Calculated properties

formula  symmetry  case  theory  remark  calculated band gap [eV]  expt.
Li<sub>2</sub>AgAlN<sub>2</sub>  No. 31  (100) surface plane, slab thickness = 4.8 Å  LDA  doubtful: the cells may differ in a second way, such as a distortion that only some of them made, so their differences needn't come from the stated change  0.70  -
In<sub>2</sub>SnSiO<sub>7</sub>  No. 8  -  PBE0@PBE  -  4.44  -
ordered Sc<sub>0.5</sub>Al<sub>0.5</sub>N  No. 123  -  HSE  -  1.82  -
FeMoSi2  P21  (001) surface, 9.4 Å film  r²SCAN  -  0.00  -
Al<sub>6</sub>PSb<sub>4</sub>As  No. 6  -  HSE06@PBE  -  1.18  -
WMoSe4  C2/m  sheet, 1 layer  PBE0@PBE  -  2.74  Mo0.5W0.5Se2 (monolayer, P63/mmc): optical gap = 1.65 eV (monolayer, 12 K, photoluminescence)
4H-Ge  P63/mmc  (0001) surface, 20.0 Å film, hydrogen-capped  HSEsol  -  0.59  -
HfZrNb<sub>2</sub>W<sub>2</sub>  No. 51  -  GGA-PBE  -  0.00  -
CuPt-ordered In<sub>0.5</sub>Ga<sub>0.5</sub>P  No. 160  (11-20) surface plane, slab thickness = 10.0 Å  HSE06@PBE  -  1.69  bulk In0.5Ga0.5P (CuPt-ordered, R3m): band gap = 1.85 eV (298 K, ordered alloy, smallest gap observed)
Pb<sub>6</sub>S<sub>5</sub>Se  No. 164  (10-10) surface plane, slab thickness = 3.7 Å  GGA-PBEsol  -  0.89  -
Li<sub>2</sub>SiGeO<sub>5</sub>  No. 9  -  AM05  -  4.41  -
α-quartz GeO2  P3221  -  HSE06@PBE  -  5.04  band gap = 6.6 eV (hexagonal, quartz type)
Al<sub>5</sub>InP<sub>3</sub>As<sub>3</sub>  No. 8  -  HSE06@PBE  -  1.93  -
boron nitride (BN)  No. 187  -  PW91  -  4.33  optical gap = 6.04 eV (deep-UV cryogenic micro-photoluminescence of the exciton)
CdO  -  (001) film, about 12 Å thick, with Zn for the outermost Cd  PBE+D3  -  0.00  -
InAl3As4  Amm2  -  HSE06@PBE  -  1.86  -
BAs  P63/mmc  sheet, 1 layer  r²SCAN  -  0.99  bulk BAs (cubic (zinc blende), F-43m): band gap = 1.82 eV (single crystal, 300 K, UV-visible absorption)
CV<sub>2</sub>  No. 164  -  LDA  -  0.00  VC0.5 (alloy, orthorhombic, Pbcn): band gap = 0 eV (a metal, no gap)
CdHgIr2O6  Amm2  -  HSE  -  0.00  -
Ga6Sb4AsP  Cm  -  r2SCAN+D3(BJ)-ATM  -  0.44  -
NaLiTaNbO6  C2  -  LDA  -  3.83  -
lithium gallium diselenide (LiGaSe<sub>2</sub>)  No. 160  -  r2SCAN+D3(BJ)  -  0.27  LiGaSe2 (Pna21): band gap = 3.57 eV
Ni<sub>2</sub>Cu<sub>5</sub>  No. 12  -  GGA-PBEsol  -  0.00  -
In<sub>3</sub>GaP<sub>3</sub>As  No. 6  -  vdW-DF-cx  -  0.18  -